formula  symmetry  case  theory  remark  result  observed
PtNiF₂  R3̄m, rhombohedral  +2.4% biaxial strain in the (0001) plane  rev-vdW-DF2  -  mean atomic volume 14.7 Å^3/atom  -
Co₂Pt₂PdMn₂Ni  C2/m, monoclinic  -  PBEsol+DMFT  -  computed band gap 0.00 eV  -
FeSbSe  P2₁/c, monoclinic  -1.2% biaxial strain in the (001) plane  GGA-PBEsol  -  mean atomic volume 17.2 Å^3/atom  -
Bi₂GaSbTe₆  Pm, monoclinic  -  LDA  -  mean atomic volume 30.8 Å^3/atom  -
CH₂ClI  Pna2₁, orthorhombic  +1% biaxial strain in the (001) plane  HSE06+D3(BJ)  -  computed minimum vertical band gap 4.738 eV; hole eff. mass (directional harmonic avg.) 2.685 m_0  -
Hf3Nb2C4  C2/m  -  PET-MAD-S 1.6 (machine-learned potential)  -  bulk modulus K 200 GPa  -
Al4MnCu  P4/mmm  -  PET-OMat-S (machine-learned potential)  -  formation energy from the elements -0.19 eV per atom  -
C₄H₉NO₄Se  Pc, monoclinic  at 3 GPa  LDA  -  hole eff. mass (directional harmonic avg.) 1.536 m_0  -
Hf2CoCu3Al2  P3m1  -1.6% uniaxial strain along [11-20]  HSE06  -  electronic density of states near the Fermi level (within about 0.2 eV) 0.399 states/eV per atom; strain-induced change in total energy 2.103 meV per atom; stress along the uniaxial loading direction (positive for tension) -3.031 GPa  -
CH4  I-43m  at 0.5 GPa  r2SCANh  -  computed minimum vertical band gap 9.395 eV  -
Sr₄As₂ClBr  P2/m, monoclinic  P2/m order with 46% unlike pairs  HSE06  -  computed band gap 2.06 eV  -
GdSH  P4/nmm, tetragonal  -  HSE06+SOC  -  magnetic moment per atom 2.32 μB/atom  -
AgAuSiSSe₂  P2₁, monoclinic  -  SOGGA11-X  doubtful: the result may owe much to the strain of another method's geometry  median energy of optical transitions 8.255 eV  -
Ag₃Bi₂  C2/m, monoclinic  -  r2SCAN+SOC  doubtful: it includes the strain energy of another functional's geometry  formation energy from the elements 0.17 eV per atom  -
MoPd₄  I4/m, tetragonal  +2% biaxial strain in the (001) plane  vdW-DF3-opt2  -  electronic density of states near the Fermi level (within about 0.2 eV) 0.818 states/eV per atom  -
Ba₂SrAlO  P4/mmm, tetragonal  -  LDA  -  elastic constant C33 80.23 GPa; elastic constant C44 27.71 GPa; Poisson's ratio (Voigt–Reuss–Hill average) 0.258; longitudinal sound velocity vl (polycrystalline) 4.067 km/s; S-wave velocity of the polycrystalline material 2.322 km/s; ΘD (elastic) 250.8 K  -
CsY₂TlTe₄  P6̄m2, hexagonal  -  PET-OMat-S (machine-learned potential)  -  mean atomic volume 37.6 Å^3/atom  -
Ba₂ScBiSn₂O₉  Cmmm, orthorhombic  -  revTPSS  doubtful: it includes the strain energy of another functional's geometry  formation energy from the elements -2.31 eV per atom  -
Ti₂Rh₄Ni₂B  I4/mmm, tetragonal  -  MACE-MPA-0 (machine-learned potential)  -  formation energy from the elements -0.62 eV per atom  -
TiTa₄W₅  P4/mmm, tetragonal  -  LAK  doubtful: it includes the strain energy of another functional's geometry  formation energy from the elements 0.00 eV per atom  -
β-cesium lead bromide  -  +1.2% biaxial strain in the (001) plane  HSE06  -  length of lattice vector a 8.371 Å; unit-cell parameter c 5.998 Å; theoretical density 4.581 g/cm³; avg. NN distance rNN 3.169 Å; minimum first-shell coordination distance d_min of Br 2.999 Å; longest Br bond length in the first coordination shell 3.029 Å  unstrained CsPbBr3 (orthorhombic, Pnma): density = 4.86 g/cm³
La₆Al₂NO  Fm3̄m, cubic  -3% biaxial strain in the (110) plane  M11-L  -  computed band gap 0.00 eV  -
Ru₂Mn  P3̄m1, trigonal  -  MACE-MPA-0 (machine-learned potential)  not the ground state  mean atomic volume 13.7 Å^3/atom  -
Ca2CrO3Br  P4/nmm  -  LDA  not the ground state  mean atomic volume 14.3 Å^3/atom  -
SrCaIrRh3  R3m  +3% biaxial strain in the (11-20) plane  PBEsol+DMFT  -  largest long-lived d-shell local moment in the paramagnetic state 0.147 μ_B; maximum instantaneous local moment of a d shell 1.190 μ_B; quasi-particle mass in units of the bare band mass 1.185  -
monoclinic AlNbO4  C2/m  -0.75% uniaxial strain along [010]  DD-PBE0  -  computed minimum vertical band gap 6.340 eV  -
Mn2Pt10AsP  I4/mmm  spins ferromagnetic  LDA  -  electronic density of states near the Fermi level (within about 0.4 eV) 0.490 states/eV per atom; spin polarization near EF 39.25 %; largest local spin magnetic moment μ_spin 3.776 μ_B  -
TiRe₃S₄Se₄  P3m1, trigonal  -  r²SCAN  -  electronic density of states near the Fermi level (within about 0.4 eV) 0.726 states/eV per atom  -
TaRuCuPt  Pmmm  -  BEEF-vdW  -  min. optical phonon freq. at Γ (imag. as negative) 95.37 cm⁻¹  -
C10H22Cl4Se2Sn  C2/c  -  HSE06+D3  -  mean atomic volume 11.8 Å^3/atom  volume = 11.67 Å³/atom (120 K, diffraction)
In₃Y₄BN₈  P3m1, trigonal  at 5 GPa  HLE17  doubtful  hole eff. mass (directional harmonic avg.) 0.401 m_0  -
Mo₂Co₃Ag₂  R3m, rhombohedral  -  r²SCAN  -  formation energy from the elements 0.41 eV per atom  -